First-principles data

crystal, symmetry, system, theory, remark, result, observed
Ga4PAsSb2, Cm, "(010) surface, 4.1 Å film", rSCAN, -, calculated smallest direct gap 1.827 eV, -
MgO6Si2Zn, C2/c, -, PBEsol, -, bulk modulus 94 GPa, -
α-Bi2O3, P21/c, "(0 1 0) facet, 12.1 Å thick", PBE+D4, -, electron affinity 2.85 eV, -
Si2TiV, Immm, -, PET-OMat-S (machine-learned potential), -, shear modulus (Hill average) 39.39 GPa; Young's modulus (Hill average) 108.6 GPa; Poisson's ratio (Hill average) 0.379; longitudinal speed of sound in a polycrystal 6.582 km/s; transverse speed of sound in a polycrystal 2.910 km/s; elastic Debye temperature 407.4 K, -
S3SeSn2, Cm, "free-standing 2D crystal, layer count 2", PBEsol+D3(BJ), doubtful, electron affinity 5.50 eV, -
Al3NiPt, P3m1, "(11-20) facet, 6.2 Å thick", LDA, doubtful: it includes the strain energy of another functional's geometry, surface energy 1.76 J/m², -
NaAuO2, C2/m, "(100) surface, 11.9 Å film", PBE, -, surface energy 0.20 J/m², -
B2Nb3, P4/mbm, "substitutional Ta on the Nb site (6-fold site), 1 out of 18", r²SCAN, -, lattice constant a 6.203 Å; lattice constant c 3.292 Å; mean distance from the doped site to its 6 nearest neighbours 2.463 Å; change in volume per atom -0.037 %, -
N2TaW, Pmm2, "neutral interstitial H atom, 24-atom simulation cell, with respect to the elemental phases", r2SCAN+D3(BJ)+SOC, doubtful: it includes the strain energy of another functional's geometry, formation energy 1.47 eV, -
GeSeSnTe, R3m, "(11-20) facet, 6.3 Å thick", PBEsol, -, electron affinity 4.22 eV, -
Ag2LiMg, P4/mmm, -, PBEsol, doubtful: it includes the strain energy of another functional's geometry, energy of mixing from MgAg and LiAg in the Pm-3m structure 4.041 meV/atom, -
Ge7Si, P3m1, "neutral Si monovacancy, 32-atom supercell", PBEsol, doubtful, net spin moment of the cell 0.201 μB; largest spin moment on one atom 0.011 μB, -
AlGa2Li3S6, C2, -, PBE+D3(BJ), -, electron effective mass 0.23 electron masses, -
tetradymite-type Sb2SeTe2, -, "free-standing 2D crystal, layer count 3", r2SCAN+D4, -, ionization energy 4.66 eV, -
Cd7Se8Zn, P3m1, "substitutional Hg on the Cd site (site 5 of 7), 1 out of 21", HSE06@PBE, -, calculated widest gap near the Fermi level 1.353 eV; calculated gap between filled and empty levels 1.353 eV, -
HfS2Se2W, Pm, -, optB86b-vdW, doubtful: it includes the strain energy of another functional's geometry, formation energy -0.95 eV per atom, -
pyrochlore Cd2O7Ta2, -, "substitutional Tl on the Cd site, 1 out of 8", PBEsol, "doubtful: the moment doesn't fit the electron count, so bands are partly filled on this k-mesh", net spin moment of the cell 0.887 μB; largest spin moment on one atom 0.241 μB, -
GeSiO4, I41md, "(110) surface, 6.5 Å film", rigid-ion Morse (force field), -, surface energy 1.87 J/m², -
orthorhombic CaF2, -, "(0 1 0) facet, 3.6 Å thick", PET-MAD-S 1.6+D3(BJ) (machine-learned potential), -, surface energy 0.60 J/m², CaF2 (Fm-3m): surface energy = 0.45 J/m² (experimental)
AlGaO6Zn3, R3m, "substitutional Mg on the Ga site, 1 out of 4", PBEsol, -, lattice constant a 3.150 Å; lattice constant c 41.84 Å; mean distance from the doped site to its 5 nearest neighbours 1.970 Å; change in volume per atom 0.309 %, -
β-MnNi, -, "(1 1 0) facet, 8.1 Å thick", MEAM (force field), -, surface energy 1.19 J/m², -
AlAs3Ga2, P3m1, "(11-20) facet, 4.0 Å thick", LDA, -, electron affinity 3.79 eV, -
K2AgAuO4, P-1, -, PBE, -, elastic Debye temperature 282.4 K, -
HfN3RuTi, Imm2, -, rev-vdW-DF2, -, density of states within about 0.2 eV of the Fermi level 0.377 states/eV per atom, -
orthorhombic PtSi, Pnma, -, PBE, -, formation energy -0.66 eV per atom, formation enthalpy = -0.62 eV/atom (298.15 K)
C4GeSi5, Cm, "neutral C monovacancy (site 2 of 2), 30-atom simulation cell, with respect to the elemental phases", r²SCAN, -, formation energy 3.89 eV, -
CoFe, -, "slab cut parallel to the (100) plane, about 8 Å thick, with ruthenium in place of the outermost iron", PBE, -, work function 4.35 eV, -
AuZr2, I4/mmm, "(0 0 1) facet, 11.4 Å thick", PBE, doubtful: it includes the strain energy of another functional's geometry, surface energy 2.15 J/m², -
Ge3Si2Sn, P3m1, "(11-20) facet, H-terminated 6.1 Å slab", PBEsol, -, ionization energy 4.68 eV, -
Hf2S5SeTa, Cm, -, r²SCAN, -, density of states within about 0.2 eV of the Fermi level 0.281 states/eV per atom, -
TiNbN2, I41/amd, "(001) surface, 4.3 Å film", PBE, -, work function 2.52 eV, -
SnS, Pnma, "(010) surface, 6.0 Å film", PBEsol, -, ionization energy 4.94 eV, "SnS (Pnma): ionisation energy = 4.71 eV (single crystal, 300 K, XPS)"